Computed values

GeSiO4 (Cmmm), -1.2% uniaxial strain along [001] by HSE06@PBE → calculated bandgap 5.2 eV
ordered Cd0.75Zn0.25Se (Pm) by HSE06@PBE → calculated bandgap 1.5 eV
Sb2S3, free-standing 2D crystal, -0.75% in-plane biaxial strain by optB88-vdW → calculated bandgap 1.2 eV
GeBi2Se2Te2 (R3m) by HSE06 hybrid DFT (remark: doubtful: the step to a band edge, which was taken from another method's bands, may not hold here) → calculated bandgap 0.3 eV
Si3C2Ge (Pm) by r2SCAN+rVV10 → calculated bandgap 0.0 eV
SnGe2Si3N8 (Pm), under biaxial strain of +3.6% in the (001) plane, other dimensions fixed by DFT (PBE) → calculated bandgap 1.9 eV
GaAgSeS (I212121) by WC → calculated bandgap 0.6 eV; vs expt.: GaAgSeS (alloy, I-42d): band gap 2.33 eV (nanostructure, UV-vis absorption edge extrapolation)
FeNiB (Fmmm) by WC → calculated bandgap 0.0 eV
Ir2MoZrSi2 (Pmc21) by revTPSS → calculated bandgap 0.0 eV
Cu2O (Pn-3m), [111] axis strained uniaxially by +1.5% by GW (G0W0 from LDA) → calculated bandgap 1.3 eV; vs expt.: unstrained Cu2O (cuprite, Pn-3m): band gap 2.2 eV
TiRh (P4/mmm), -1% biaxial strain in the (110) plane by revTPSS → calculated bandgap 0.0 eV; vs expt.: unstrained TiRh (phase not stated): band gap 0 eV (a metal, no gap)
NbTaO5 (Pm), under biaxial strain of +2.4% in the (010) plane by DFT (PBE) → calculated bandgap 2.0 eV